First-principles data

## monoclinic Ge1 O3 Zn1 in C2/c
DFT-HSE06 results
calculated smallest direct gap: 3.997 eV

## rhombohedral Al1 Lu1 O6 Sc2 in R3
PW91 results
calculated smallest direct gap: 4.451 eV

## lonsdaleite (C) in P63/mmc, at 2 GPa
PBE0@PBE results
calculated smallest direct gap: 6.997 eV
experiment: C (Fd-3m) at ambient pressure: smallest direct gap = 7.3 eV (ultraviolet reflectance with Kramers-Kronig analysis)

## Ga2AlP3 in Imm2, on the lattice of Ga2AlAs3
HSE06@PBE results
calculated smallest direct gap: 1.755 eV